* La4RuZn (Cmmm): mBEEF density of states within about 0.2 eV of the Fermi energy 1.403 states/eV per atom
* ordered CuBS0.5Te0.5Se (C2): r2SCAN meta-GGA reciprocal of the direction-averaged inverse hole effective mass 0.288 m_e, Γ-point frequency of the computational cell's topmost phonon branch 599.1 cm⁻¹, formation energy referenced to the C2 phases of Cu2B2SSe3 and Cu2B2STe3 16.11 meV per atom
* AlBiInP (Pmc21): PET-OMat-S (machine-learned potential) cell volume per atom 29.3 Å³/atom
* rutile VO2 (P42/mnm), +2% uniaxial strain along [110], other dimensions held: DFT-LDA density of states within about 0.2 eV of the Fermi energy 0.640 states/eV per atom, spin polarization P close to the Fermi level 62.05 %, maximum local spin moment 0.777 Bohr magnetons
* AuPbAs (P3m1): SevenNet-l3i5 (machine-learned potential) formation energy -0.06 eV/atom
* ordered Mg0.25Cd0.75Te0.75S0.25 (Cm): r2SCAN meta-GGA cell volume per atom 32.0 Å³/atom
* BaSrSc2Te6 (Cm): DFT (PBEsol) mass density 5.035 g/cm³, average nearest-neighbour interatomic distance 2.916 angstrom, a-axis lattice constant 15.28 angstrom, unit-cell parameter b 5.786 angstrom, lattice parameter c 8.279 angstrom, conventional unit-cell parameter β 103.2 degrees
* Hf4CN3 (I4/mmm): PET-OMat-S (machine-learned potential) lowest optical phonon frequency at Γ (imaginary shown as negative) 116.5 cm⁻¹
* C4HfTa3 (Pm-3m): DFT (PBEsol) cell volume per atom 11.2 Å³/atom
* F6ScY (Fm-3m): r2SCAN meta-GGA cell volume per atom 18.4 Å³/atom
* AlGa3N3P (P3m1): PET-OMat-S (machine-learned potential) shear modulus (VRH average) 72.89 GPa, aggregate Young's modulus Y (VRH) 183.7 GPa, elastic constant C11 217.6 GPa, elastic constant C12 77.76 GPa, elastic constant C13 68.36 GPa, elastic constant C33 290.1 GPa
* Sn3SSe5 (R3): RS-DDH calculated direct band gap 1.587 eV; vs expt.: Sn3SSe5 (alloy, P-3m1): optical gap 1.41 eV (300 K, piezoreflectance)